Fe2As (space group P4/nmm); r2SCAN0; formation energy: -0.1 eV per atom
FeB-type LaSi (space group Pnma); revPBE+D3; formation energy: -0.8 eV per atom [observed: formation enthalpy -130 kJ/mol (298 K)]
L12 FeNi3 (space group Pm-3m); RPBE; formation energy: -0.1 eV per atom
zinc-blende CdS (space group F-43m); RPBE; formation energy: -0.6 eV per atom [observed: formation enthalpy -148 kJ/mol (give or take 0.022, at 298 K, by oxide melt solution calorimetry)]